crystal & space group & system & method & remark & mean atomic volume [Å³/atom] & measured \\
\hline
BeCd5S4Se2 & Cm & - & DFT-PBEsol & - & 23.8 & - \\
monoclinic ordered Cd₀.₂Hg₀.₆Zn₀.₂S₀.₂Te₀.₈ & Cm, No. 8 & - & DFT-PBEsol & - & 30.9 & - \\
trigonal AsAuCd & P3m1, No. 156 & - & hybrid DFT (HSE06) & doubtful: it relaxed to a cell whose proportions differ from the given one's by over 8% & 21.5 & - \\
YVN2 & P63/mmc & - & PET-OMat-S (machine-learned potential) & - & 11.1 & - \\
rhombohedral BrGeSr & R3̄m, No. 166 & - & r²SCAN+rVV10 & - & 30.0 & - \\
tetragonal C₂Ge₂La₂PbSiW₄ & I4mm, No. 107 & - & mBEEF & - & 17.2 & - \\
orthorhombic Fe₃Ga & Immm, No. 71 & - & DFT-PBEsol & - & 11.6 & Fe3Ga (Pm-3m): volume 12.45 Å³/atom (diffraction) \\
tetragonal As₂B₃Sb & I4̄m2, No. 119 & (001) in-plane biaxial strain of +1% & OFR2 & - & 15.4 & - \\
trigonal Ag₂BaTe₂ & P3̄m1, No. 164 & - & MS2 & - & 30.3 & - \\
AgCuIn2SeSTe2 & P1 & - & r²SCAN0 & - & 27.9 & - \\
SnGeSi4 & P3m1 & at 2 GPa & TM & - & 21.8 & - \\
monoclinic Cd₄PbSe₄Te & Cm, No. 8 & - & PET-MAD-S 1.6+D3(BJ) (machine-learned potential) & - & 30.7 & - \\
orthorhombic BiCuO₄ & Cmmm, No. 65 & (001) in-plane biaxial strain of -1% & DFT (r2SCAN) & - & 11.5 & - \\
hexagonal HfSiZr & P6₃/mmc, No. 194 & - & r²SCAN+rVV10 & - & 18.4 & - \\
rhombohedral BiBr₆KNa₂ & R3, No. 146 & (0001) in-plane biaxial strain of -0.8% & DFT-PBEsol & - & 33.1 & - \\
tetragonal ordered LiCl₀.₅I₀.₅ & I4̄2d, No. 122 & (001) in-plane biaxial strain of +1.5% & DFT (r2SCAN) & - & 26.4 & - \\